## Ba₂TiSnO₆ [P4/mmm], +1.5% strain applied along the [001] axis
GLLB-SC results
calculated band gap: 3.81 eV

## Cu₂Bi₂ZrO₄Se₂ [I4/mmm]
HSE06+D3(BJ) results
calculated band gap: 1.21 eV

## Nb2S3Te, sheet, +1.6% uniaxial strain along a shortest lattice vector
r2SCAN+rVV10 results
calculated band gap: 0.00 eV

## Mg6SnAl [P4/mmm]
HSE06 hybrid DFT results
calculated band gap: 0.00 eV

## Zn2Gd [Fd-3m], +2% uniaxial strain along [110]
GGA-PBEsol results
calculated band gap: 0.00 eV

## Ba₃In₂O₆ [I4/mmm]
HSE06 hybrid DFT results
calculated band gap: 2.10 eV
lab value: band gap = 2.8 eV (tetragonal, powder)

## BaNaAlF6 [P312], at 1.5 GPa
PBEsol+D3(BJ) results
calculated band gap: 6.84 eV

## Nb₃Pt₂ [P6₃/mmc], in the Mo₃Pt₂ lattice
GGA-PBEsol results
calculated band gap: 0.00 eV

## MgZnSc₄Se₈ [F-43m], +1% equibiaxial strain in (001)
WC results
calculated band gap: 0.38 eV

## Sn₄Se₃SC₄N₄F₄ [Pm], +1.5% equibiaxial strain in (001)
vdW-DF results
calculated band gap: 2.65 eV

## RuAl2 [Fddd], +1.2% uniaxial strain along [010]
HSE06 hybrid DFT results
calculated band gap: 0.59 eV
lab value: unstrained RuAl2 (Fddd): band gap = 0.3 eV (polycrystal, 95% dense, Arrhenius fit of resistivity above 500 K)

## MgCuSTe [P4/mmm], at a pressure of 1.5 GPa
HSE06 hybrid DFT results
calculated band gap: 0.00 eV

## AgCu [P4/mmm], -2% strain applied along the [100] axis
MN12-SX results
calculated band gap: 0.00 eV

## BaPtIrGe₂ [I-4m2]
HSE06 hybrid DFT results
calculated band gap: 0.00 eV

## La₅KS₈ [I-4]
M05-2X results
calculated band gap: 5.14 eV

## Y₃Ir₂AgIn₃ [P-62m], at a pressure of 8 GPa
HSE12s results
calculated band gap: 0.00 eV

## In₂Al₅P₇ [R3m]
DFT-LDA results
calculated band gap: 1.03 eV

## Al₅P₂AsSb₂ [R3m], R3m ordered phase, 29% dissimilar pairs
M06 results
calculated band gap: 1.78 eV

## ordered Ge₂.₅Si₀.₅C₂ [Cm]
GAM results
calculated band gap: 0.00 eV

## MnGe₄S₅ [I4], in the MnGe₄Se₅ lattice
DFT-LDA results
calculated band gap: 0.54 eV

## Ca₃CuN₂O [P4/mmm], [001] axis strained by +3%, remaining dimensions unchanged
PBEsol+U results
calculated band gap: 0.00 eV

## Ru₂Co₄Cu [R3m]
GGA-PBEsol results
calculated band gap: 0.00 eV

## Al₃GaN₃P [Pm]
PBE0 results
calculated band gap: 2.01 eV

## Sr₂CaNAs [Imma]
HSEsol results
calculated band gap: 1.04 eV

## Ba₃BiAs₄ [Immm], +1.5% strain applied along the [001] axis
HISS results
calculated band gap: 0.00 eV

## LaYMn₄Si₄ [Cmmm]
HSE06 hybrid DFT results
calculated band gap: 0.00 eV

## C2N2Te3 [Pnma]
DD-RSH-CAM results
calculated band gap: 2.92 eV

## InGaSTe [Ima2], at a pressure of 4.5 GPa
HSE06 hybrid DFT results
calculated band gap: 0.29 eV

## Co₇Cu [Fm-3m]
DFT-LDA results
calculated band gap: 0.00 eV

## ZrSnS₂Se₂ [C2/m]
rVV10 results
calculated band gap: 0.00 eV

## AgC₄P₃ [Ima2]
HSE06+D3(BJ) results
calculated band gap: 0.48 eV

## 4Hb-TaS2 [P63/mmc], +3% uniaxial strain along [1-100], other dimensions held
r2SCAN+rVV10 results
calculated band gap: 0.00 eV